Computed values

crystal; space group; method; spin-only saturation magnetization μ₀M_s [T]; observed
Ti4CoRh3; P4/mmm; r2SCAN + spin-orbit coupling; 0.06; -
CrAsS; P213; r2SCAN + spin-orbit coupling; 0.66; -
L12 Pd3Au; Pm-3m; r2SCAN + spin-orbit coupling; 0.14; -
cubic Fe7Co; Im-3m; r2SCAN + spin-orbit coupling; 2.52; -
Heusler Cu2MnSn; -; r2SCAN + spin-orbit coupling; 0.80; saturation moment per atom 1.02 μB (printed as average moment per Mn atom)
cubic VMnFe6; Pm-3; r2SCAN + spin-orbit coupling; 1.34; -
cubic Co2CrSi; Fm-3m; r2SCAN + spin-orbit coupling; 1.07; -
tetragonal FeNi2Zn; P4/mmm; r2SCAN + spin-orbit coupling; 0.98; -
cubic Cu3CrS4; P-43m; r2SCAN + spin-orbit coupling; 0.07; -
tetragonal V5Mo4Co; P4/mmm; r2SCAN + spin-orbit coupling; 0.12; -
cubic GaCr2Se4; Fd-3m; r2SCAN + spin-orbit coupling; 0.52; -
cubic Fe15Pd; Pm-3m; r2SCAN + spin-orbit coupling; 2.46; -
Co3Ni; Pm-3m; r2SCAN + spin-orbit coupling; 1.71; -
tetragonal MnRhAl2; P4/mmm; r2SCAN + spin-orbit coupling; 0.56; -
tetragonal MgFeRh; P4/nmm; r2SCAN + spin-orbit coupling; 0.92; -
cubic MgRh2Bi; Fm-3m; r2SCAN + spin-orbit coupling; 0.16; -
Ti3Mn2Ga3; P-62m; r2SCAN + spin-orbit coupling; 0.33; -
monoclinic MnTaS4; C2/m; r2SCAN + spin-orbit coupling; 0.38; -
Y3Fe7Al2; R-3m; r2SCAN + spin-orbit coupling; 0.80; -
Heusler Co2ZrSn; Fm-3m; r2SCAN + spin-orbit coupling; 0.38; saturation moment per atom 0.41 μB
orthorhombic VMnAs; Pnma; r2SCAN + spin-orbit coupling; 0.26; -
cubic ScNi4Pt; F-43m; r2SCAN + spin-orbit coupling; 0.29; -
FeRhPdCu; F-43m; r2SCAN + spin-orbit coupling; 0.96; -
TaFe2B2; I4/mmm; r2SCAN + spin-orbit coupling; 1.00; -
hexagonal Sc2Co3Pd; P6_3/mmc; r2SCAN + spin-orbit coupling; 0.44; -
cubic MoFe2; Fd-3m; r2SCAN + spin-orbit coupling; 1.57; -
cubic ZrVFe4; F-43m; r2SCAN + spin-orbit coupling; 0.83; -
tetragonal HfFe4Al8; I4/mmm; r2SCAN + spin-orbit coupling; 0.40; -
cubic V4Fe2N; Fd-3m; r2SCAN + spin-orbit coupling; 0.62; -
cubic YNi4Rh; F-43m; r2SCAN + spin-orbit coupling; 0.39; -
tetragonal ScMnCoSi2; I-4m2; r2SCAN + spin-orbit coupling; 0.59; -
WMnFe4; F-43m; r2SCAN + spin-orbit coupling; 1.86; -